Task: estimate the r²SCAN+rVV10 result for Fr2TeAt6 in Fm-3m.
Answer: formation energy -0.78 eV per atom

Task: estimate the HSE06 result for LiBiTe2 in I41/amd.
Answer: computed least direct gap 0.71 eV

Q: What does PBE give for malayaite (CaSnSiO5)?
A: The volume is 12.7 Å³ per atom.
In the lab, CaSnSiO5 (C2/c) shows a volume of 12.17 Å³/atom (diffraction).

Task: estimate the r²SCAN+U result for RbCr3O8 in P-3.
Answer: density 3.38 g/cm³ and energy above competing phases 6 meV/atom

Q: What does r²SCAN+D4 give for C2N4S2 in C2/m?
A: The lattice energy is 78.6 kJ/mol and the lattice energy without the dispersion term is 39.2 kJ/mol.

Q: What does r²SCAN+U give for CrVF4 in P21/c?
A: The volume is 11.7 Å³ per atom.

Q: What does r2SCAN give for YCo13 in Fm-3c?
A: The net magnetic moment is 1.60 μB per atom.

Task: estimate the HSE06 result for PdSnF8 in I4/mmm.
Answer: computed least direct gap 2.00 eV

Task: estimate the r2SCAN result for NaCoGeO4 in P2/m (no spin).
Answer: volume 10.9 Å³ per atom

Task: estimate the r2SCAN result for NaAcVO4 in P4/nmm.
Answer: largest atomic moment 0.67 μB, magnetisation 0.00 T and lead of parallel spins over the best other order -60 meV per magnetic atom

Task: estimate the r²SCAN+rVV10 result for Cs2NaSbBr6 in Fm-3m.
Answer: density 4.16 g/cm³, energy above competing phases 15 meV/atom and cohesive energy 2.93 eV/atom

Task: estimate the HSEsol result for double perovskite Ba2CaTeO6.
Answer: formation energy -2.54 eV per atom

Q: What does r2SCAN give for Al3BO6 in P21?
A: The electronic permittivity by r2SCAN is 3.01.

Task: estimate the r2SCAN result for Cu11S8 in R3m (no spin).
Answer: volume 15.9 Å³ per atom

Task: estimate the r²SCAN+U result for FeReSiO7 in R3.
Answer: largest atomic moment 3.84 μB, magnetisation 0.00 T and lead of parallel spins over the best other order -6 meV per magnetic atom

Q: What does r²SCAN+U give for Mn7O8 in C2/m (remark: the magnetic order is undecided)?
A: The net magnetic moment is 0.39 μB per atom.